Computed values

We ran r²SCAN on Ca(N3)2 in Fddd and found that its density is 2.24 g/cm³, its energy above the convex hull of competing phases is 86 meV/atom and its E_coh is 4.60 eV per atom. When it is measured, the density is 2.2 g/cm³.

We ran r²SCAN on tetragonal Y2BiTh2O6 in I4/mmm, No. 139 and found that its total magnetic moment per atom is 0.0 Bohr magnetons per atom.

We ran r²SCAN on monoclinic BiAuO2 in C2/m, No. 12 and found that its density is 10.02 g/cm³ and its E_coh is 3.62 eV per atom.

We ran r2SCAN+rVV10 on orthorhombic InSb5 in Immm, No. 71 and found that its total magnetic moment per atom is 0.0 Bohr magnetons per atom.

We ran r2SCAN+rVV10 on rhombohedral Ti2CO in R-3m, No. 166 and found that its density is 5.18 g/cm³, its energy above the convex hull of competing phases is -8 meV/atom, its E_coh is 7.10 eV per atom and its total DOS at the Fermi energy is 0.41 per eV per atom.

We ran r2SCAN+rVV10 on Sc6RhTe2 in P-62m and found that its formation enthalpy is -0.9 eV per atom.

We ran r2SCAN+rVV10 on WOBr2 in C2/m and found that its formation enthalpy is -1.2 eV per atom. In the lab, WOBr2 (phase not stated) shows a formation enthalpy of -557.3 kJ/mol (single crystal).

When KLa2PaO6 in P-3m1 (temperature: 300) is calculated with r²SCAN, the lattice thermal conductivity along the most conductive direction at 300 K (BTE, r2SCAN) is 6.09 W/m·K, the lowest directional κ_L at 300 K (r2SCAN) is 1.89 W/m·K, the κ_ph anisotropy (most conductive over least conductive direction) at T = 300 K in r2SCAN is 3.2, the directionally averaged lattice thermal conductivity κ_l at 300 K for a monoisotopic composition (Peierls–Boltzmann equation, r2SCAN) is 4.70 W/m·K, the mean relative phonon linewidth at 300 K (r2SCAN) is 2.7 % and the fraction of the phonon thermal conductivity carried by interband tunneling at 300 K (r2SCAN BTE) is 8 %.

We ran r2SCAN+rVV10 on SnTe in Pm-3m and found that its density is 7.14 g/cm³, its energy above the convex hull of competing phases is 286 meV/atom, its E_coh is 2.98 eV per atom and its total DOS at the Fermi energy is 0.70 per eV per atom. In experiments on SnTe (Fm-3m), the density is 6.48 g/cm³ and the cohesive energy is 568 kJ/mol, or 2.94 eV per atom (heats of formation).

We ran HSE on GaAlHfS5 in P-3m1 and found that its computed band gap E_g is 1.8 eV.

We ran r²SCAN on orthorhombic MgTiN2 in Pmmn, No. 59 and found that its formation enthalpy is -1.5 eV per atom.

When orthorhombic TeO2 in Fdd2, No. 43 is calculated with HSE, the optical permittivity ε_opt is 4.05, the lowest optical phonon frequency ω_opt(Γ) is 135 1/cm and the max. Gamma-point phonon frequency (incl. LO/TO splitting) is 789 1/cm. Measurements on TeO2 (alpha, tetragonal paratellurite, P41212) find an electronic permittivity of 5.38 (single crystal, along c, 300 K, FT-IR reflectance).

We ran r2SCAN+rVV10 on rhombohedral KTiO2 in R-3m, No. 166 and found that its formation enthalpy is -2.7 eV per atom.

When monoclinic CsLaGeTe4 in P21, No. 4 is calculated with r²SCAN, the V/N is 41 A^3/atom.

We ran r2SCAN+rVV10 on BaP3 in P21/c and found that its lattice thermal conductivity along the least conductive direction at 300 K (dispersion-corrected r2SCAN) is 1.49 W/m·K, its fraction of the phonon thermal conductivity carried by interband tunneling at 300 K (r2SCAN BTE) is 7 %, its mean relative phonon linewidth at 300 K (dispersion-corrected r2SCAN) is 1.9 %, its ratio of the largest to the smallest principal lattice thermal conductivity at 300 K in r2SCAN with van der Waals interactions is 1.5, its phonon mean free path at which the normalized cumulative κ_L reaches 0.5 (BTE with r2SCAN, T = 300 K) is 27.9 nm and its directionally averaged lattice thermal conductivity κ_l at 300 K for a monoisotopic composition (Peierls–Boltzmann equation, r2SCAN) is 1.84 W/m·K.

We ran r2SCAN+rVV10 on CsSiPTe in P-1 and found that its total magnetic moment per atom is 0.0 Bohr magnetons per atom.